DFT results

Within r2SCAN, La$_{2}$Cu$_{4}$AsP$_{3}$ [P-4m2] is found to have a cell volume per atom of 17.2 Å^3/atom.
Sr$_{2}$CoSbO$_{6}$ [I4/mmm] was studied in r2SCAN+U, where its V$_{zz}$ at the Sr nucleus equals -1.14 ×10²¹ V/m², its asymmetry parameter η of the Sr EFG tensor equals 0.00, its modulus of the strontium nuclear quadrupole coupling e²Qq/h equals 8.41 MHz, its highest Sr NQR frequency equals 1.40 MHz, its V$_{zz}$ at the Co nucleus equals 14.2 ×10²¹ V/m² and its asymmetry parameter η of the Co EFG tensor equals 0.00.
Within r2SCAN+U, the cobalt fluoride CoF$_{3}$ [I4/mcm] is found to have a cell volume per atom of 13.8 Å^3/atom. Experiment gives CoF3 (R-3c) a volume of 12.09 Å³/atom (diffraction).
Within r2SCAN, the barium aluminum thorium oxide Ba$_{3}$Al$_{2}$ThO$_{8}$ [P-3m1] is found to have a m* of holes parallel to the (001) plane of 6.7 m0 and a hole mass parallel to the c-axis of 4.1 m0.